Simulation summary

LiLuNiGe (F-43m) by DFT-HSE06 -> computed bandgap energy 0.73 eV
Hf4Se2TeS5 (Cm, monoclinic) by DD-r²SCANH -> computed bandgap energy 1.23 eV
Cu2ZnO4 (I41/a, tetragonal), ε_biax = +2.4% in the (001) plane by DFT-HSE06 -> computed bandgap energy 1.76 eV
BaAg2GeSe3S (Cm, monoclinic), ε_biax = -0.75% in the (010) plane by optB88-vdW (remark: doubtful: the gap is so narrow that the bands may be crossed or inverted) -> computed bandgap energy 0.12 eV
ZnY2SiN4 (I-42m, tetragonal), lattice parameters set to ZnY2GeN4 values by rVV10 -> computed bandgap energy 0.44 eV
Sn2HfS4Se2 (C2/m) by r²SCANh -> computed bandgap energy 1.18 eV
Cs2CrF4 (I4/mmm, tetragonal) by HSEsol (remark: not the ground state) -> computed bandgap energy 3.22 eV
ordered Si0.5Sn0.5 (P4122, tetragonal) by HSE12s -> computed bandgap energy 0.43 eV
Pb4Sn2S3Se3 (Cm, monoclinic) by BLYP -> computed bandgap energy 0.29 eV
Na4SrTe2F2 (P4/mmm), at 4 GPa by DFT (LDA) (remark: doubtful: the gap is so narrow that the bands may be crossed or inverted) -> computed bandgap energy 0.04 eV
RhLiZnGa (Pm) by DFT-PBEsol -> computed bandgap energy 0.00 eV
Ti6CoS2 (P-62m, hexagonal), applied [0001]–[1-100] shear of +5.4% by vdW-DF-C09 -> computed bandgap energy 0.00 eV
Sn2ZrS3Te3 (P3m1), +0.8% uniaxial strain along [11-20] by DFT-HSE06 -> computed bandgap energy 0.00 eV
Zr2S (P63/mmc, hexagonal), 7.5 GPa by DFT-r2SCAN -> computed bandgap energy 0.00 eV
FeRhPd2 (P4/mmm) by v2-sregTM -> computed bandgap energy 0.00 eV
MgCdC2N4 (R-3m), on the lattice of MgZnC2N4 by GW (G₀W₀@r²SCAN) -> computed bandgap energy 5.11 eV
ZrSe2 (R-3m, rhombohedral) by HSE06+D3(BJ) -> computed bandgap energy 0.93 eV [observed: ZrSe2 (P-3m1): band gap 1.12 eV (single crystal, optical absorption)]
ordered In0.75Ga0.25As (I4/mmm, tetragonal), 1 GPa by DFT-r2SCAN -> computed bandgap energy 0.00 eV [observed: In0.75Ga0.25As (alloy, F-43m) at ambient pressure: band gap 0.57 eV (13 K, photoluminescence)]
Mg2Al2Se5 (P-3m1, trigonal), 2 GPa by DD-RSH-CAM -> computed bandgap energy 2.70 eV
Cd4HgZnTe6 (P3m1), +2% uniaxial strain along [0001] by DFT-HSE06 -> computed bandgap energy 0.99 eV
Pt6Te5S (R32) by DFT-HSE06 -> computed bandgap energy 0.00 eV
AgHg2AlSe2S2 (P1) by B1WC -> computed bandgap energy 1.23 eV
GeSiC (Ima2) by BEEF-vdW -> computed bandgap energy 0.00 eV
GaAl3P2Sb2 (Amm2, orthorhombic), uniaxial [001] strain of -2% by DFT-r2SCAN -> computed bandgap energy 0.83 eV